First-principles data

Task: estimate the HSEsol result for InAl3P2As2 (space group Cm, monoclinic).
Answer: calculated minimum direct band gap 2.420 eV

Q: What does LDA give for HfO2 (hafnium oxide) (space group Pmn2_1, orthorhombic)?
A: The calculated minimum direct band gap is 3.967 eV.
Experimentally, HfO2 (monoclinic, P21/c) has a smallest direct gap of 5.61 eV (powder, 300 K, diffuse reflectance).

Q: What does HSE06 give for AgGeP (space group R3m)?
A: The calculated minimum direct band gap is 1.911 eV.

Q: What does r2SCAN0 give for InBiO4 (space group P2/c) (on the lattice of YBiO4)?
A: The calculated minimum direct band gap is 1.768 eV.

Task: estimate the HSE06 result for Ca2AgCuAs2 (space group P-6m2).
Answer: calculated minimum direct band gap 0.587 eV and direction-averaged hole mass mh (harmonic mean) 0.091 mₑ

Task: estimate the CAM-B3LYP result for BeHg2ZnS4 (space group P3m1, trigonal).
Answer: calculated minimum direct band gap 4.002 eV

Task: estimate the r2SCAN-L result for InAlAsSb (space group Pmm2, orthorhombic) (external pressure of 0.5 GPa).
Answer: calculated minimum direct band gap 0.472 eV

Task: estimate the PBEsol result for YSH (space group P6_3/mmc, hexagonal) ((11-20) biaxial strain, ε = +1%).
Answer: calculated minimum direct band gap 1.864 eV